{"compound": "Sn3Si2GeO12", "space_group": "#1", "method": "HSE06@PBE", "theoretical smallest valence-to-conduction band gap at the same k-point [eV]": 4.221}
{"compound": "hexagonal molybdenum disilicide", "system": "+0.8% axial strain in the [1-100] direction", "method": "HSEsol", "theoretical smallest valence-to-conduction band gap at the same k-point [eV]": 1.067}
{"compound": "CaSrPI", "space_group": "#25", "method": "PBE+D3(BJ)", "theoretical smallest valence-to-conduction band gap at the same k-point [eV]": 1.181}
{"compound": "lanthanum bismuth iron oxide (LaBiFe2O6)", "space_group": "#146", "system": "(0001) biaxial strain, ε = +2%", "experiment": "unstrained LaBiFe2O6 (orthorhombic perovskite, Pnma): band gap 2.17 eV (ceramic, UV-Vis-NIR diffuse reflectance)", "method": "DFT-LDA", "theoretical smallest valence-to-conduction band gap at the same k-point [eV]": 0.895}
{"compound": "Ga6Te3SeS2", "system": "freestanding sheet", "method": "HSE06@PBE", "theoretical smallest valence-to-conduction band gap at the same k-point [eV]": 2.067}
{"compound": "hafnium platinum sulfide (HfPtS4)", "space_group": "#10", "method": "GW (G0W0 from LDA)", "remark": "doubtful: the step to a band edge, which was taken from another method's bands, may not hold here", "theoretical smallest valence-to-conduction band gap at the same k-point [eV]": 1.421}
{"compound": "HfZr2O6", "space_group": "P-3m1", "method": "GGA-PBE", "theoretical smallest valence-to-conduction band gap at the same k-point [eV]": 3.718}
{"compound": "aluminum tantalate (AlTaO4)", "space_group": "#65", "method": "GLLB-SC", "theoretical smallest valence-to-conduction band gap at the same k-point [eV]": 4.117}
{"compound": "BAlAsSb", "space_group": "#160", "method": "HSE06@PBE", "theoretical smallest valence-to-conduction band gap at the same k-point [eV]": 1.898}
{"compound": "wurtzite silicon carbide", "system": "(10-10) biaxial strain, ε = +0.8%", "experiment": "unstrained SiC (3C, F-43m): smallest direct gap 6.0 eV (298 K)", "method": "revTPSS", "theoretical smallest valence-to-conduction band gap at the same k-point [eV]": 3.858}
{"compound": "HfSiC2", "space_group": "#156", "method": "HSEsol", "theoretical smallest valence-to-conduction band gap at the same k-point [eV]": 1.570}
{"compound": "BiSbTe3", "system": "freestanding sheet", "method": "r²SCAN", "theoretical smallest valence-to-conduction band gap at the same k-point [eV]": 1.228}
{"compound": "PbSnBr2I2", "space_group": "Pm", "system": "+2.4% biaxial strain in the (001) plane", "method": "HSE06@PBE", "theoretical smallest valence-to-conduction band gap at the same k-point [eV]": 2.488}
{"compound": "SnMgSiGeN4", "space_group": "Cm", "system": "+2% biaxial strain in the (001) plane", "method": "HSE06@PBE", "theoretical smallest valence-to-conduction band gap at the same k-point [eV]": 2.887}
{"compound": "Rb5F4I", "space_group": "P4/mmm", "system": "at 1.5 GPa", "method": "RPBE+D3", "theoretical smallest valence-to-conduction band gap at the same k-point [eV]": 3.651}
{"compound": "ordered Al2S1.5Se1.5", "space_group": "#10", "system": "under uniaxial strain of +1.5% in the [100] direction, other dimensions fixed", "method": "HSE06@PBE", "theoretical smallest valence-to-conduction band gap at the same k-point [eV]": 1.405}